Formula & Symmetry & Method & Result & experiment \\
\hline
RbAuCl4 & C2/c & RPBE & lattice parameter a 13.273 Å; cell length b 6.367 Å; c 11.170 Å; angle between the a and c axes 103.12 ° & b = 5.902 Å (crystal structure determination, on the paper's own axes) \\
CdCsSe3Y & Cmcm & HSE06 & formation energy per atom -1.56 eV per atom & - \\
antifluorite Be2B & Fm-3m & LAK & G (polycrystalline average) 119 GPa; tensile modulus (isotropic) 282 GPa; isotropic Poisson ratio ν 0.187; second-order elastic constant C11 269 GPa; second-order elastic constant C12 91.4 GPa; second-order elastic constant C13 91.4 GPa & shear modulus = 123 GPa (ceramic, ultrasonic velocity) \\
CsH2PO4 & P21/m & vdW-DF2 & calculated E_g 4.80 eV & - \\